Simulation summary

A sheet of In3GaTe2Se2 in Cm (1 layer) was studied in HSE06 hybrid DFT (remark: doubtful), where its ionization potential equals 6.03 eV.
Within DFT (PBE), Y6O8Cl in P-1, No. 2 (intermediate defect pair) is found to have an E_int of the pair (< 0 for attraction) of -0.939 eV.
Within r2SCAN meta-GGA, the (11-20) surface of Zn2SSe in P3m1 (3.9 Å film) is found to have a calculated band gap E_g of 3.37 eV.
Within DFT (PBE), CdMgSe2 in P3m1, No. 156 is found to have a calculated minimum direct band gap of 1.295 eV.
The (11-20) surface of Pb2SSe in R-3m (8.5 Å film) was studied in WC, where its ionization potential equals 4.63 eV.
The point defect In(W) (site 1 of 2) in WMoN2 in P3m1, No. 156 (1 in every 8 substituted) was studied in r2SCAN meta-GGA, where its DOS within ~0.4 eV of E_F equals 0.337 states/eV per atom.
WVSi4(010) surface in Cmmm, No. 65 (11.7 Å thick film) was studied in r2SCAN meta-GGA, where its vacuum work function equals 4.44 eV.
Within HSE06 hybrid DFT, the (110) surface of zinc(II) selenide (ZnSe) (8.1 Å thick film) is found to have a calculated minimum direct band gap of 2.897 eV. Experiment gives bulk ZnSe (F-43m) a band gap of 2.67 eV (300 K, direct).
AlCo2Ti(110) surface in P4/mmm, No. 123 (8.3 Å thick film) was studied in DFT (PBE), where its surface energy σ equals 1.81 J m-2.
A sheet of 1T-tin(IV) selenide in P-3m1, No. 164 (number of layers: 2) was studied in PBE0@PBE, where its calculated minimum direct band gap equals 2.245 eV. Measurements on bulk SnSe2 (CdI2 type (C6), P-3m1) find a smallest direct gap of 1.62 eV (direct transition, optical absorption).
Within AM05, Na4SSe(101) surface in P4/mmm, No. 123 (3.8 Å thick film) is found to have a conduction band minimum below the vacuum level of 1.05 eV.
The (100) surface of YVAl6 in I4mm (10.0 Å film) was studied in DFT-LDA, where its DOS within ~0.2 eV of E_F equals 0.541 states/eV per atom.
Within r2SCAN meta-GGA, open-framework silicon (Si24) is found to have a calculated band gap E_g of 0.70 eV. When it is measured, the band gap is 1.3 eV (orthorhombic o-Si24 (CAS zeolite type), quasidirect, approximate).
A (111) film of FeNi3 (~8 Å thick, outermost Ni replaced by Pt) was studied in DFT (PBE) (remark: doubtful), where its DOS within ~0.2 eV of E_F equals 0.787 states/eV per atom and its spin polarisation in the vicinity of the Fermi level equals -58.07 %.
hafnium orthosilicate (HfSiO4) in F-43m, No. 216 was studied in MACE-MPA-0 (machine-learned potential), where its average volume per atom equals 23.4 Å^3/atom. In the lab, HfSiO4 (I41/amd) shows a volume of 10.73 Å³/atom (diffraction).
Within DFT (PBEsol), the (100) surface of In2AlAs3 in I-4m2 (6.3 Å film) is found to have a conduction band minimum below the vacuum level of 4.77 eV.